Calculated properties

Fe2Ni [C2/m], +1% (001) biaxial strain
functional: MEAM (force field)
V/N: 11.7 Å³ per atom

MgNi3O4 [R-3m], -1.2% (11-20) biaxial strain
functional: GGA-PBEsol
ε_⊥ (normal to the (11-20) plane): 1.100 %

Pd [Fm-3m]
functional: GGA-PBEsol
V/N: 14.6 Å³ per atom
experiment: volume = 14.75 Å³/atom (diffraction)

Ti2SiPb [P-6m2]
functional: GGA-PBEsol
V/N: 19.2 Å³ per atom

TaSiC2 [P6_3mc]
functional: GGA-PBE
formation energy per atom: 0.07 eV per atom

KInP2S7 [C2], -0.75% (001) biaxial strain
functional: GGA-PBEsol
reciprocal of the direction-averaged inverse hole effective mass: 0.947 m_0
total energy per atom referenced to zero strain: 0.537 meV per atom
mean biaxial stress (tension positive): -0.429 GPa

Al2S3 [R-3c], +2% (0001) biaxial strain
functional: GGA-PBE
a-axis length: 6.195 angstrom
c: 16.27 angstrom
crystal density: 2.767 g/cm³
average nearest-neighbour interatomic distance: 2.422 angstrom
smallest first-neighbour distance of sulfur: 2.422 angstrom
distance from S to its farthest first-shell neighbor: 2.484 angstrom
experiment: unstrained Al2S3 (γ, R-3c): density = 2.36 g/cm³

TiPbSe2Te2, isolated sheet, with the lattice vectors of TiSnSe2Te2
functional: rVV10
vacuum work function: 5.33 eV

B2 CoFe [Pm-3m]
functional: r²SCAN
density of electronic states g(E) within roughly 0.2 eV on either side of the Fermi level: 0.346 states/eV per atom
mean Fermi speed: 6.612 10⁵ m/s
near-E_F spin polarization: -24.49 %
maximum spin magnetic moment on a single atom: 3.027 μB
experiment: ordered moment = 2.9 μB (for Fe)

CdHg2S3 [C222]
functional: GGA-PBEsol
V/N: 25.6 Å³ per atom

Sr2ZrTiO6 [Fm-3m], uniaxial [001] strain of -3%, laterally clamped
functional: r²SCAN
total energy per atom referenced to zero strain: 14.62 meV per atom
axial stress under uniaxial loading (tensile positive): -12.17 GPa

Cd2Hg2SeTe3 [R3m]
functional: B3LYP
calculated electronic band gap: 0.44 eV

GaB2N2As [Cm], +2.4% (001) biaxial strain
functional: DFT-LDA
calculated electronic band gap: 0.71 eV

zinc-blende CdS [F-43m]
functional: SevenNet-0+D3(BJ) (machine-learned potential)
V/N: 25.3 Å³ per atom
experiment: volume = 24.81 Å³/atom (diffraction)

chalcopyrite MgSiN2
functional: GGA-PBE
a-axis length: 4.623 angstrom
c: 8.078 angstrom
crystal density: 3.093 g/cm³
average nearest-neighbour interatomic distance: 1.849 angstrom
experiment: MgSiN2 (Pna21): density = 3.12 g/cm³ (X-ray density, X-ray powder diffraction)

CeZr [R-3m], +0.5% (0001) biaxial strain
functional: SevenNet-0 (machine-learned potential)
total energy per atom referenced to zero strain: 0.047 meV per atom
mean biaxial stress (tension positive): 0.057 GPa

ordered Cd0.4Zn0.6Se [R3m]
functional: SevenNet-l3i5+D3(BJ) (machine-learned potential)
formation energy per atom: -0.60 eV per atom

Hf3SnO8 [Pmm2], -2% [100] uniaxial strain
functional: GGA-PBE
a-axis length: 3.500 angstrom
b-axis lattice constant: 7.340 angstrom
c: 5.326 angstrom
crystal density: 9.492 g/cm³
average nearest-neighbour interatomic distance: 2.042 angstrom
smallest first-neighbour distance of hafnium: 2.022 angstrom

Ta3VO10 [Pm]
functional: GGA-PBE
reciprocal of the direction-averaged inverse hole effective mass: 1.830 m_0

TiNbN2 [P4/mmm], -1.6% uniaxial strain along [001]
functional: SCAN
remark: doubtful: the k-mesh, or the interpolation on it, may be too coarse
density of electronic states g(E) within roughly 0.2 eV on either side of the Fermi level: 0.448 states/eV per atom
mean Fermi speed: 7.905 10⁵ m/s

FeB [Pnma], -1% (010) biaxial strain
functional: GGA-PBEsol
distance from Fe to its farthest first-shell neighbor: 2.121 angstrom
ε_⊥ (normal to the (010) plane): 1.245 %

PbZrO3 [Amm2], uniaxial [010] strain of +1.5%, laterally clamped
functional: PET-OMat-S (machine-learned potential)
remark: without LO-TO splitting
highest optical phonon frequency at Γ: 514 cm-1

ScSb3Se2Te4, sheet, +2.4% uniaxial strain in its plane, at right angles to a shortest lattice vector
functional: HSE
remark: doubtful
ionization potential (IP): 5.23 eV

Sb2S3, isolated sheet
functional: HSE06@PBE
ionization potential (IP): 6.10 eV